DFT results

PtGeSb<sub>2</sub>Te<sub>5</sub> (space group P3m1), +1.5% biaxial strain in the (0001) plane, other dimensions held; rev-vdW-DF2; theoretical band gap: 0.00 eV
Sr2AlTaO6 (space group P4/mmm), +1.5% biaxial strain in the (110) plane; mBJ (remark: doubtful); mean electron effective mass: 0.53 electron masses
SbAlP2 (space group R3m); PET-MAD-S 1.6 (machine-learned potential); formation energy: -0.15 eV per atom
CuTaTe3 (space group Amm2); PET-OMAD-S (machine-learned potential) (remark: without LO-TO splitting); highest zone-center phonon frequency: 192 cm⁻¹
Mg<sub>2</sub>ZnO<sub>3</sub> (space group P-3m1), -2% biaxial strain in the (0001) plane; PET-OMat-S (machine-learned potential); lowest optical phonon at the zone centre (negative if imaginary): 137.1 cm⁻¹
Sr<sub>3</sub>HfMn<sub>2</sub>O<sub>9</sub> (space group P4/mmm), on the lattice of Sr3HfTi2O9; GGA-PBE; mean distance to the nearest neighbour: 2.125 Å; mean distance from the Mn site to its 6 nearest neighbours: 1.981 Å
ordered GeZr<sub>0.5</sub>Hf<sub>0.5</sub>O<sub>3</sub> (space group P4/mmm); SevenNet-l3i5 (machine-learned potential) (remark: without LO-TO splitting); highest zone-center phonon frequency: 886 cm⁻¹
TlCoHfF<sub>7</sub> (space group Cmcm); PBE+U; lattice constant a: 6.574 Å; lattice constant b: 10.97 Å; lattice constant c: 8.269 Å
CuPt-ordered Ga2PAs (space group R3m); GFN1-xTB (tight binding) (remark: without LO-TO splitting); highest zone-center phonon frequency: 303 cm⁻¹
zincblende AlAs, +1.5% shear strain between [001] and [110]; GGA-PBE; mean distance to the nearest neighbour: 2.475 Å; shortest distance from Al to its first shell of neighbours: 2.475 Å; longest distance from Al to its first shell of neighbours: 2.490 Å
ordered InAs<sub>0.75</sub>Sb<sub>0.25</sub> (space group Amm2), -4.5% biaxial strain in the (001) plane, other dimensions held; GGA-PBE; energy relative to the unstrained cell: 44.73 meV/atom; mean in-plane stress, positive in tension: -5.662 GPa
ordered Sn<sub>0.25</sub>Si<sub>0.75</sub>O<sub>2</sub> (space group C2), -3.6% biaxial strain in the (001) plane, other dimensions held; GGA-PBEsol; mean electron effective mass: 0.70 electron masses
ordered Cd<sub>0.25</sub>Zn<sub>0.75</sub>S<sub>0.25</sub>Se<sub>0.75</sub> (space group R3m), -1% uniaxial strain along [1-100]; r²SCAN; hole mass (harmonic mean over directions): 0.336 m_e; energy relative to the unstrained cell: 0.530 meV/atom; uniaxial stress, positive in tension: -0.680 GPa
Na<sub>2</sub>ZnSe<sub>2</sub> (space group Ibam); LDA; volume: 22.1 Å³ per atom
cubic ZrO<sub>2</sub> (space group Fm-3m); r²SCAN; formation energy: -3.75 eV per atom [measured: ZrO2 (monoclinic, P21/c): formation enthalpy = -263.1 kcal/mol, or -3.803 eV/atom (298 K)]
Ta<sub>2</sub>S<sub>5</sub> (space group Pmmn); GGA-PBE (remark: doubtful: it relaxed to a cell whose proportions differ from the given one's by over 8%); hole mass (harmonic mean over directions): 1.013 m_e; shear modulus (Hill average): 7.00 GPa; Young's modulus (Hill average): 17.89 GPa; Poisson's ratio (Hill average): 0.278; longitudinal speed of sound in a polycrystal: 2.351 km/s; transverse speed of sound in a polycrystal: 1.304 km/s
Fe5Co3Pt2 (space group R-3m); RPBE; net magnetic moment: 2.09 μB per atom
ordered CuIn<sub>0.75</sub>Al<sub>0.25</sub>O<sub>2</sub> (space group C2/m), +1.5% biaxial strain in the (001) plane, other dimensions held; GGA-PBEsol (remark: doubtful); hole mass (harmonic mean over directions): 3.457 m_e
MoAl<sub>2</sub> (space group P4/mmm), +1.5% biaxial strain in the (001) plane, other dimensions held; PET-OMat-S (machine-learned potential); energy relative to the unstrained cell: 6.006 meV/atom; mean in-plane stress, positive in tension: 3.179 GPa
PtNiCu<sub>2</sub>Al<sub>4</sub> (space group Pmmm); r²SCAN; density of states within about 0.2 eV of the Fermi level: 0.225 states/eV per atom
ordered NaMnAs<sub>0.5</sub>P<sub>0.5</sub> (space group P4mm); GGA-PBE (remark: not the ground state); formation energy: -0.38 eV per atom
antifluorite Mg<sub>2</sub>Sn; r²SCAN+SOC (remark: doubtful); longitudinal speed of sound in a polycrystal: 4.968 km/s; transverse speed of sound in a polycrystal: 2.986 km/s; elastic Debye temperature: 332.7 K [measured: Debye temperature = 340 K (from elastic constants, from measured elastic constants)]
ordered Pt<sub>2</sub>Ge<sub>0.25</sub>Si<sub>0.75</sub> (space group P2/m), +1% biaxial strain in the (001) plane; rSCAN; theoretical band gap: 0.00 eV
ordered Zn<sub>0.25</sub>Cd<sub>0.75</sub>Te (space group P-43m); PBEsol+D3(BJ); shear modulus (Hill average): 16.02 GPa; Young's modulus (Hill average): 43.35 GPa; elastic constant C11: 62.04 GPa; elastic constant C12: 42.79 GPa; elastic constant C44: 22.53 GPa